DFT results

| formula | space group | case | theory | vacuum work function [eV] | expt. |
|---|---|---|---|---|---|
| TiPtSi2 | Pmn21 | (100) surface, 4.0 Å film | DFT-LDA | 4.90 | - |
| rhombohedral Al2Ru4NbTi | R-3m | (10-10) face, 3.8 Å slab | DFT (PBE) | 4.23 | - |
| WC-type tantalum nitride | - | (11-20) face, 7.3 Å slab | r2SCAN meta-GGA | 4.55 | TaN (phase not stated): work function = 4.3 eV (film, approximate, gate metal) |
| InSe | Pnnm | (010) surface, 11.1 Å film | PW91 | 4.20 | InSe (R3m): work function = 4.5 eV ((001) face, XPS secondary-electron cutoff) |
| TaMo | - | (010) film, about 14 Å thick ({110} on the underlying cubic axes), with Nb for the outermost Ta | BLYP | 4.17 | - |
| AuSr2C | - | film with its surfaces parallel to the (001) planes, thickness: approx. 10 Å | PBE+D3(BJ) | 2.86 | - |
| Ag2GaSn | P-6m2 | (11-20) surface, 6.5 Å film | DFT (PBEsol) | 4.26 | - |
| rutile tungsten dioxide | - | (100) face, 15.0 Å slab | WC | 5.93 | WO2 (P21/c): work function = 4.95 eV |